Computed values

Formula, Space group, Method, Remark, Formation energy [eV/atom], experiment
rhombohedral Ti₂ZnN, "R-3m, #166", r²SCAN+D3(BJ)-ATM, -, -1.17, -
orthorhombic La₄Au₂Zn₃Ag₃, "Fmm2, #42", vdW-DF-cx, doubtful: it includes the strain energy of another functional's geometry, -0.48, -
CrCuSe4, P2/m, GGA-PBEsol, -, -0.25, -
orthorhombic HfSiC₂, "Pmc2₁, #26", r²SCAN, -, -0.31, -
monoclinic BaGa₂O₄, "P2₁, #4", vdW-DF2, -, -2.44, -
monoclinic ordered Zn₀.₅Cd₀.₅Se, "Cm, #8", r²SCAN+SOC, -, -0.78, -
trigonal HgCd₅S₂Te₄, "P3m1, #156", GGA-PBEsol, -, -0.37, -
triclinic KCdSbBr₃Cl₃, "P1, #1", GGA-PBEsol, -, -1.17, -
rhombohedral SiGe₈C, "R3m, #160", LDA, -, 0.29, -
trigonal KCu₃O₂, "P-3m1, #164", AM05, -, -0.59, -
Ti2CN, Cmc21, HSE06, doubtful: it includes the strain energy of another functional's geometry, -0.86, -
orthorhombic Al₃GaN₂As₂, "Cmm2, #35", HSE06, -, -0.53, -
L12 TiNi3, Pm-3m, SevenNet-0 (machine-learned potential), -, -0.48, "TiNi3 (P63/mmc): formation enthalpy -175 kJ/mol, or -0.454 eV/atom (solution calorimetry in liquid Al)"
orthorhombic Nb₄Ru, "Fmmm, #69", HSE06, -, -0.09, -
CdP2, Pna21, LDA, doubtful: it includes the strain energy of another functional's geometry, -0.10, -
cubic ZnSiF₆, "Fm-3m, #225", r²SCAN, -, -3.09, -
orthorhombic TiTaW₂, "Pmmm, #47", LDA, -, -0.04, -
orthorhombic SnTaGe₂, "Pmc2₁, #26", r²SCAN, -, 0.33, -
monoclinic SnPdTe₃S, "Cm, #8", BEEF-vdW, -, -0.11, -
orthorhombic SnPb₂SiO₈, "Immm, #71", SevenNet-l3i5 (machine-learned potential), -, -1.35, -
cubic ordered Zr₃In₀.₅Al₀.₅, "Pm-3, #200", HSE06, -, -0.24, -
orthorhombic SrMgSi, "Pnma, #62", PET-OMAD-S (machine-learned potential), -, -0.43, -
tetragonal In₄AlP₄As, "I-4m2, #119", SCAN+rVV10, -, -0.38, -
tetragonal VPd, "P4/mmm, #123", r²SCAN+SOC, -, -0.19, -
orthorhombic K₂Pd₃Se₄, "Fmmm, #69", rMS-RPBEl, -, -0.71, -
rhombohedral Ca₂HgZnTe₄, "R3m, #160", PET-MAD-S 1.6 (machine-learned potential), -, -0.97, -
trigonal In₂Al₄N₃P₃, "P3m1, #156", r²SCAN+SOC, -, -0.54, -
Sr2SSe, R3m, PET-OMAD-S (machine-learned potential), -, -2.06, -
cubic MgCuIn, "F-43m, #216", PET-OMAD-S (machine-learned potential), -, -0.05, -
orthorhombic Nb₃CoIr₂Al₆, "Cmmm, #65", SevenNet-l3i5 (machine-learned potential), doubtful: it relaxed to a cell whose proportions differ from the given one's by over 8%, -0.52, -
MgCu2O4, Pmna, r²SCAN, -, -1.23, -
hexagonal IrB₂, "P6₃/mmc, #194", LDA, -, -0.06, -